According to GGA-PBEsol, Ag replacing Cu in Al4Cu4La3 (space group I-42m, tetragonal) (substitution level 1/12) has a D(E) averaged from about 0.4 eV below to about 0.4 eV above EF of 0.584 states/eV per atom. According to r²SCAN+SOC, HfPd2Zr (space group Cmmm, orthorhombic) has a D(E) averaged from about 0.4 eV below to about 0.4 eV above EF of 0.842 states/eV per atom. At the GGA-PBEsol level, MnB (space group Cmcm) shows a V/N of 8 Å^3/atom. Experiment gives MnB (Pnma) a volume of 8.59 Å³/atom (300 K, diffraction). According to r²SCAN+D3(BJ), a (10-10)-oriented aluminum oxide surface (space group P63/mmc, hexagonal) (thickness t = 7.8 Å) has a surface energy of 1.8 J/m2. Experiment gives Al2O3 (phase not stated) a mean surface energy of 0.905 J/m² (face). At the HSE level, a (11-20)-oriented C2N2NbZr3 surface (space group R-3m, rhombohedral) (thickness t = 8.1 Å) shows a D(E) averaged from about 0.2 eV below to about 0.2 eV above EF of 0.272 states/eV per atom. According to PET-MAD-S 1.6 (machine-learned potential), AlC6RuTa8 (space group P-6m2, hexagonal) has a GH of 104.7 GPa, a modulus of elasticity (Hill average) of 269.5 GPa, a C11 of 350.5 GPa, a C12 of 127.2 GPa, a C13 of 156.5 GPa and a C33 of 319.8 GPa. According to rSCAN, Cu2ZnGa2Se3S2 (space group Cm) has an optical absorption threshold at 10 per micron of 2.209 eV, a spectral reflectance at 589 nm of 26.64 %, a RI at 589 nm of 3.062, an extinction coefficient κ (λ = 589 nm) of 0.442, a RI at 193 nm of 2.427 and an extinction coefficient κ (λ = 193 nm) of 2.045. According to HSE, a thin (110)-oriented layer of CaLaS2 (approximately 12 Å thick, {100} in cubic notation, with strontium replacing the outermost calcium) has a computed E_gap of 0.0 eV. According to r²SCAN+SOC, As2InSr2 (space group Cc, monoclinic) has a D(E) averaged from about 0.4 eV below to about 0.4 eV above EF of 0.239 states/eV per atom. According to GGA-PBEsol, the (110) surface of BaVS3 (space group C2221) (22.9 Å film) has a magnetic moment of 0.1 μB per atom. At the r²SCAN level, a (11-20)-oriented AuPd3Sn6 surface (space group R-3m, rhombohedral) (thickness t = 6.6 Å) shows a mean NN distance of 2.704 Å, a slab thickness d between the centres of the outermost atoms of 4.834 Å and a minimum atomic pair distance r_min of 2.624 Å. According to r²SCAN, AuMgPdZn5 (space group C2/m, monoclinic) has an average distance d_avg from Pd to the 11 nearest atoms of 2.719 Å and an average distance d_avg from Au to the 11 nearest atoms of 2.739 Å. According to N12, Ti2NbSn (space group Ama2) (remark: doubtful: it includes the strain energy of another functional's geometry) has an enthalpy of formation of -0.4 eV/atom. At the LDA (VWN) level, N replacing C (site 1 of 2) in AlC3Hf4 (space group P63/mmc, hexagonal) (16.7% N doping) shows a D(E) averaged from about 0.4 eV below to about 0.4 eV above EF of 0.295 states/eV per atom. At the SOGGA level, NiPtPd4Tl2 (space group Cmmm) shows a D(E) averaged from about 0.4 eV below to about 0.4 eV above EF of 0.964 states/eV per atom, a spin polarisation in the vicinity of the Fermi level of -20.65 %, a max. atomic spin moment ms of 0.463 μ_B and a mixing energy relative to PtPd2Tl and NiPd2Tl in the P4/mmm structure of 3.443 meV per atom. According to rSCAN, Al3Hf3NiPt2 (space group P31m, trigonal) has a D(E) averaged from about 0.4 eV below to about 0.4 eV above EF of 0.325 states/eV per atom. According to HSE, a neutral B-site vacancy in calcite-type iron borate (40-atom supercell) has a computed widest gap in the density of states around EF of 1.564 eV, a computed energy of the lowest unoccupied state relative to the highest occupied state of 1.564 eV, a net spin magnetization integrated over the cell of 3 μ_B and a max. atomic spin moment ms of 4.247 μ_B. According to r²SCAN+D3(BJ), Re replacing Ag in silver indium telluride (space group I-42d, tetragonal) (substitution level 1/10) has a substitutional energy of 3.9 eV. At the r²SCAN level, a (10-10)-oriented BaInRh2 surface (space group R-3m, rhombohedral) (thickness t = 8.0 Å) shows an electron work function of 3.3 eV. According to GGA-PBEsol, neutral interstitial Li in CdS2TeZn2 (space group P3m1, trigonal) (24-atom supercell, referenced to the pure elements) has a defect formation energy of 0.0 eV. According to OFR2, a (100)-oriented Mg8Pd2Sn3 surface (space group Cmmm, orthorhombic) (thickness t = 13.0 Å) (remark: doubtful: it includes the strain energy of another functional's geometry) has a surface energy of 0.6 J/m2. At the HSE level, a (11-20)-oriented NiO6SrTe surface (space group P312, trigonal) (thickness t = 5.0 Å) shows a surface energy of 0.9 J/m2. According to r²SCAN+rVV10, Al replacing Sn in Mo3S6Se2Sn (space group P3m1, trigonal) (substitution level 1/4) has a substitutional energy of -2.1 eV. According to r²SCAN, Ag replacing Pd in MgPd2Pt5 (space group C2/m, monoclinic) (substitution level 1/8) has a unit-cell edge length a of 5.541 Å, a lattice parameter b of 5.541 Å, a c-axis length of 8.374 Å, an average of the 12 shortest interatomic distances from the doping site of 2.808 Å and a relative change in volume per atom of 0.441 %. According to GGA-PBEsol, a thin (11-20)-oriented layer of AuGaZr (t ≈ 9 Å, outermost Au atoms replaced with Ag) has an electron work function of 4.4 eV. According to HSE, a (11-20)-oriented Cl6MnTlV surface (space group P312, trigonal) (thickness t = 6.3 Å) has a max. atomic spin moment ms of 4.468 μ_B. According to HSE, a (100) film of Mg2LaZn2 (about 9 Å thick (on the ordered crystal's own axes), with Y for the outermost La) has a D(E) averaged from about 0.2 eV below to about 0.2 eV above EF of 0.556 states/eV per atom. At the r²SCAN level, BaMn2O14Si4Sr2 (space group C2, monoclinic) shows a max. atomic spin moment ms of 3.739 μ_B. According to TPSSh, In replacing Tl in CaO4Tl2 (space group Cmcm, orthorhombic) (substitution level 1/12) has a computed widest gap in the density of states around EF of 0.829 eV and a computed energy of the lowest unoccupied state relative to the highest occupied state of 0.829 eV. At the r²SCAN level, a (100)-oriented AuCoCu4Sn6 surface (space group C2/m, monoclinic) (thickness t = 6.2 Å) shows a D(E) averaged from about 0.2 eV below to about 0.2 eV above EF of 0.519 states/eV per atom. At the r²SCAN+rVV10 level, B2 RuTi (space group Pm-3m, cubic) shows a D(E) averaged from about 0.4 eV below to about 0.4 eV above EF of 0.245 states/eV per atom. According to HSE03, Al replacing Ge in GeHf4Sn (space group P4/mcc, tetragonal) (25% Al doping) has a D(E) averaged from about 0.4 eV below to about 0.4 eV above EF of 0.398 states/eV per atom.